Calculated properties

nitratine (NaNO3) [R-3c] by PET-MAD-S 1.6 (machine-learned potential) -> volume 12.2 Å³ per atom; vs experimental value: volume = 12.48 Å³/atom (293 K, diffraction)
TiWRu2 [P4/mmm], -4.5% biaxial strain in the (001) plane by r²SCAN -> lattice constant a 2.844 Å, lattice constant c 6.967 Å, density 12.79 g/cm³, mean distance to the nearest neighbour 2.625 Å, shortest distance from Ru to its first shell of neighbours 2.589 Å, longest distance from Ru to its first shell of neighbours 3.261 Å
Al3PAsSb [Imm2] by B3LYP -> computed smallest direct gap 2.332 eV
Ta3SbO10 [P4mm] by MACE-MPA-0 (machine-learned potential) -> formation energy -2.50 eV per atom
Mn2AuNiSb2 [P-62m] by GGA-PBE -> magnetic moment 1.32 μB per atom
KZnAs [F-43m] by GGA-PBEsol -> density 3.945 g/cm³, mean distance to the nearest neighbour 2.905 Å, lattice constant a 6.710 Å, mean distance from the K site to its 4 nearest neighbours 2.905 Å
Ti4Si3Ge [P2/m], +1.5% uniaxial strain along [100] by GGA-PBEsol -> density of states within about 0.2 eV of the Fermi level 0.525 states/eV per atom, energy relative to the unstrained cell 1.256 meV/atom, uniaxial stress, positive in tension 1.625 GPa
Ge2BiSbTe5 [R3m] by optB88-vdW -> volume 33.5 Å³ per atom